Simulation summary

Task: estimate the PBE result for In3PAs2 (P3m1).
Answer: ΔEf -0.23 eV per atom

Task: estimate the PBEsol result for the (001) surface of SnGeSi (C2/m) (5.3 Å film, hydrogen-capped).
Answer: ionization energy 5.03 eV

Q: What does PBE give for Zr2NbN3 (No. 164)?
A: The mean density of states in a window of roughly ±0.2 eV centred on EF is 0.370 states/eV per atom.

Q: What does PBEsol give for Ta4W2CN5 (Pm)?
A: The mean atomic volume is 11.1 Å³/atom.

Q: What does HSE06@PBE give for the (100) surface of ZrSiO4 (I-4m2) (5.6 Å film)?
A: The electron affinity is 2.08 eV.

Task: estimate the r2SCAN result for the (111) surface of Pd (Fm-3m) (11.2 Å film) (remark: doubtful: it includes the strain energy of another functional's geometry).
Answer: surface energy γ 1.54 J m-2
In the lab, Pd (fcc, Fm-3m) shows a mean surface energy of 2.1 J/m².

Task: estimate the PBE result for a neutral antimony antisite on the bismuth site (next to 1 Se and 5 Te) in a sheet of Bi3SbSeSTe4 (20-atom simulation cell, with respect to the elemental phases).
Answer: formation energy 0.24 eV

Task: estimate the r2SCAN result for a (001) thin film of FeMoSi2 (thickness: approx. 9 Å, indexing: ordered cell).
Answer: calculated energy band gap 0.00 eV

Q: What does r2SCAN give for Sn substituting for As (site 5 of 6) in InGa2As3 (P3m1) (1 in 18)?
A: The a-axis lattice constant is 4.099 angstrom, the c-axis lattice parameter is 20.56 angstrom, the average nearest-neighbor distance at the 4-coordinate dopant site is 2.676 angstrom and the change in average atomic volume is 1.260 %.

Task: estimate the HSEsol result for PbSnSeTe(11-20) surface (No. 160) (slab thickness = 4.4 Å).
Answer: electron affinity 3.41 eV

Q: What does PBE give for a two-dimensional structure of Sn2SiGeSe4S4?
A: The ΔEf is -0.29 eV per atom.

Task: estimate the r2SCAN result for Nb4WCN4 (No. 156).
Answer: a-axis lattice constant 2.951 angstrom and c-axis lattice parameter 14.36 angstrom

Q: What does r2SCAN+D4 give for NaCl-type sodium hydride?
A: The mean atomic volume is 13.7 Å³/atom.
In experiments on NaH (Fm-3m), the volume is 14.53 Å³/atom (diffraction).

Task: estimate the PBEsol result for B2 CoFe(110) surface (No. 221) (slab thickness = 11.9 Å).
Answer: surface energy γ 2.63 J m-2

Q: What does WC give for IrNi2CuPtAl5 (No. 8)?
A: The mean density of states in a window of roughly ±0.4 eV centred on EF is 0.346 states/eV per atom.

Q: What does PET-OMat-S (machine-learned potential) give for a neutral vacant chlorine site in CsRbClI (No. 99) (32-atom simulation cell, with respect to the elemental phases)?
A: The formation energy is 3.82 eV.

Task: estimate the PBE result for HfMoP2(010) surface (No. 44) (slab thickness = 6.8 Å).
Answer: E_vac − EF 4.59 eV

Q: What does LAK give for the (001) surface of monoclinic HfO2 (P21/c) (5.2 Å film) (remark: doubtful: it includes the strain energy of another functional's geometry)?
A: The surface energy γ is 1.40 J m-2.

Q: What does PET-MAD-S 1.6 (machine-learned potential) give for TiPdSi2 (No. 31)?
A: The compression modulus is 140 GPa.

Q: What does MACE-MPA-0 (machine-learned potential) give for ceria (cerium dioxide) (No. 225)?
A: The mean atomic volume is 13.6 Å³/atom.
Experiment gives CeO2 (Fm-3m) a volume of 13.18 Å³/atom (298 K, diffraction).

Task: estimate the LDA result for Si5CGe4(11-20) surface (No. 160) (slab thickness = 7.5 Å) (remark: doubtful: it includes the strain energy of another functional's geometry).
Answer: surface energy γ 1.03 J m-2

Task: estimate the revPBE result for tin replacing antimony (6-fold site) in GeSb4Te4 (No. 164) (1 of 16 replaced) (remark: doubtful: it includes the strain energy of another functional's geometry).
Answer: substitution energy -0.60 eV

Task: estimate the r2SCAN result for a (11-20) thin film of Al4C2Si (approximately 7 Å thick, indexed in the ordered unit cell, with Ge on the outermost Si sites).
Answer: electron affinity 3.80 eV

Q: What does PBE+D3(BJ) give for Cu2InAlO4(10-10) surface (No. 164) (slab thickness = 10.6 Å)?
A: The calculated minimum direct band gap is 0.928 eV.